compound, symmetry, case, functional, remark, result, expt.
Rb4Zn2PbSn, "Amm2, No. 38", -, PBEsol, -, calculated widest gap near the Fermi level 0.367 eV; calculated gap between filled and empty levels 0.367 eV, -
ZrW2O8 (zirconium tungstate), "Pmn21, No. 31", "La_Zr defect, 1 in every 4 substituted", r²SCANh, -, calculated widest gap near the Fermi level 4.041 eV; calculated gap between filled and empty levels 0.343 eV; net spin moment of the cell 1 μB; largest spin moment on one atom 0.271 μB, undoped ZrW2O8 (P213): band gap 4.0 eV
KSO4, "P-1, No. 2", -, SCAN+rVV10, -, calculated widest gap near the Fermi level 4.542 eV; calculated gap between filled and empty levels 4.542 eV, -
Ga8P3As5, P2, "neutral Ga-on-As antisite (site 2 of 3), 32-atom cell", HSE06, "doubtful: a hybrid seldom loses a moment, so this one has probably kept a false state from its start", calculated widest gap near the Fermi level 1.186 eV; calculated gap between filled and empty levels 0.000 eV; net spin moment of the cell 0.000 μB; largest spin moment on one atom 0.000 μB, -
YCuSe2, P3m1, -, PBEsol, -, calculated widest gap near the Fermi level 0.960 eV; calculated gap between filled and empty levels 0.960 eV, -
CdAs2 (cadmium diarsenide), "I4122, No. 98", -, r²SCAN, -, calculated widest gap near the Fermi level 0.622 eV; calculated gap between filled and empty levels 0.622 eV, "band gap 1.0 eV (approximate value, crystalline)"
zinc-blende ZnS, F-43m, "Si substituting for Zn, 1 in 16", HSE06, doubtful, calculated widest gap near the Fermi level 1.829 eV, "undoped ZnS (zinc blende, F-43m): band gap 3.68 eV (direct, bulk)"
wurtz-stannite CZSiS, -, "Sn_Zn defect, 1 in every 4 substituted", HSE06, -, calculated widest gap near the Fermi level 2.435 eV; calculated gap between filled and empty levels 2.435 eV, "undoped Cu2ZnSiS4 (orthorhombic wurtz-stannite, Pmn21): optical gap 3.25 eV (optical band edge)"